Simulation summary

Task: estimate the PBE+U result for a (100) film of MnCoF4 (about 10 Å thick ({110} on the underlying tetragonal axes), with H for the outermost F).
Answer: maximum local spin moment 4.591 μB

Q: What does mBJ give for Al substituting for Si in Mg2HfSiAs4 (I-4) (1 in 4)?
A: The maximum local spin moment is 0.081 μB.

Task: estimate the AM05 result for tetragonal VSnO<sub>4</sub> (I4<sub>1</sub>md).
Answer: maximum local spin moment 0.961 μB and ΔH<sub>mix</sub> relative to VO<sub>2</sub> (P42/mnm) and SnO<sub>2</sub> (P42/mnm) 77.64 meV/atom

Task: estimate the r2SCAN+rVV10 result for hexagonal Rb<sub>3</sub>Cr<sub>2</sub>Cl<sub>9</sub> (P6<sub>3</sub>/mmc).
Answer: maximum local spin moment 2.635 μB

Q: What does PBEsol give for ilmenite NiTiO3 (R-3) (remark: not the ground state)?
A: The maximum local spin moment is 1.478 μB.
Measurements on it find an ordered moment of 2.2 μB (trigonal, for Ni, 4.2 K).

Task: estimate the r2SCAN result for a sheet of monoclinic MnPtS<sub>4</sub> (P2/m) (2 layers).
Answer: maximum local spin moment 3.180 μB

Q: What does rSCAN give for a phosphorus dopant on an oxygen site in tetragonal RbTlO (P4/nmm) (1 in 8)?
A: The maximum local spin moment is 0.231 μB.

Q: What does r2SCAN give for a nitrogen dopant on a sulfur site (site 3 of 3) in orthorhombic Sn<sub>2</sub>S<sub>3</sub>Se (Imm2) (1 in 12) (remark: doubtful)?
A: The maximum local spin moment is 0.603 μB.

Q: What does HSE06 give for a sheet of monoclinic FeCoO<sub>4</sub> (P2/m) (2 layers)?
A: The maximum local spin moment is 2.892 μB.

Q: What does PBE give for P substituting for Te (site 4 of 5) in Pb4Zn2SeTe5 (Pm) (10% P)?
A: The maximum local spin moment is 0.210 μB.

Task: estimate the r2SCAN result for an iron dopant on a silicon site (site 1 of 2) in tetragonal LuSi<sub>2</sub>NbO<sub>8</sub> (I-4m2) (1 in 6).
Answer: maximum local spin moment 1.677 μB

Task: estimate the PBEsol result for the (10-10) face of trigonal MgNi<sub>2</sub>O<sub>3</sub> (P-3m1) (10.3 Å film) (remark: doubtful).
Answer: maximum local spin moment 1.434 μB

Q: What does PBE+D3(BJ) give for a sheet of rhombohedral MnBi<sub>2</sub>Se<sub>2</sub>Te<sub>2</sub> (R-3m) (2 layers)?
A: The maximum local spin moment is 4.271 μB.

Q: What does PBE give for the (001) face of cubic cobalt diselenide (Pa-3) (5.8 Å film)?
A: The maximum local spin moment is 0.890 μB.

Task: estimate the rSCAN result for monoclinic Al<sub>14</sub>GeP<sub>12</sub>As<sub>3</sub> (Cm) (remark: doubtful).
Answer: maximum local spin moment 0.032 μB

Task: estimate the r2SCAN result for the (001) face of wolframite-type manganese tungstate (7.5 Å film).
Answer: maximum local spin moment 4.483 μB

Q: What does BLYP give for CaCrF4 (I4/mcm)?
A: The maximum local spin moment is 3.035 μB.

Task: estimate the HSE06 result for Re substituting for Mo (site 1 of 3) in WMo3S4Te4 (P3m1) (1 in 9).
Answer: maximum local spin moment 0.270 μB

Task: estimate the LDA result for rhombohedral ReAg<sub>2</sub>Cl<sub>6</sub> (R-3).
Answer: maximum local spin moment 0.001 μB

Q: What does HSE06+D3(BJ) give for a neutral phosphorus vacancy (site 2 of 3) in monoclinic In<sub>5</sub>P<sub>3</sub>As<sub>2</sub> (Cm) (30-atom cell)?
A: The maximum local spin moment is 0.164 μB.

Task: estimate the PBE+U result for rhombohedral LaBi<sub>2</sub>FeO<sub>6</sub> (R3).
Answer: maximum local spin moment 3.886 μB

Task: estimate the HSE06 result for a sheet of rhombohedral chromium(III) chloride (1 layer).
Answer: maximum local spin moment 3.005 μB

Q: What does LDA give for rhombohedral copper chromium disulfide (CuCrS<sub>2</sub>) (R3m)?
A: The maximum local spin moment is 3.177 μB.
In experiments on it, the ordered moment is 2.37 μB (for Cr, by neutron diffraction).

Q: What does r2SCAN give for the (0001) face of hexagonal Fe<sub>3</sub>Sn (P6<sub>3</sub>/mmc) (6.4 Å film)?
A: The maximum local spin moment is 2.754 μB.